| formula | space group | case | measured | theory | remark | theoretical band gap [eV] |
|---|---|---|---|---|---|---|
| orthorhombic intermetallic Mo2Re | Fmmm | - | Mo2Re (phase not stated): band gap 0 eV (a metal, no gap) | revPBE | - | 0.00 |
| hexagonal intermetallic LiPd | P-6m2 | (11-20) surface, 9.6-Å-thick slab | - | LDA (VWN) | - | 0.00 |
| Al2Cu | - | (100) film, about 13 Å thick, with Ir for the outermost Cu | - | DFT-PBEsol | - | 0.00 |
| Ga5P2As3 | R3m | - | GaAs0.6P0.4 (alloy, F-43m): band gap 1.91 eV (300 K) | DFT-PBE | - | 0.56 |
| monoclinic WMoSTe3 | Cm | nanosheet, thickness of 3 layers | - | HSE06@PBE | - | 0.88 |
| monoclinic Ge7Si | C2/m | - | - | DFT-PBEsol | - | 0.19 |
| Cd2Zn8TeS5Se4 | Pm | - | - | HSE06@PBE | - | 1.98 |
| zinc-blende GaN | F-43m | - | band gap 3.3 eV (zincblende, extrapolated to 0 K) | GW (G0W0 from PBE) | - | 2.85 |
| alpha-germanium monotelluride | R3m | (11-20) surface, 16.6-Å-thick slab | bulk GeTe (R3m): optical gap 0.8 eV (crystalline, approximate absorption edge, probably Burstein-shifted above the true gap) | HSE06@PBE | - | 0.89 |
| AlGaN2 | P3m1 | (11-20) surface, 6.3 Å film | - | PBE0@PBE | - | 4.26 |
| monoclinic LiAgNb2N3F3 | C2 | - | - | HSE06@PBE | - | 2.39 |
| monoclinic copper nickel iodide CuNi2I6 | C2/m | nanosheet, 1L | - | HSEsol | not the ground state | 0.00 |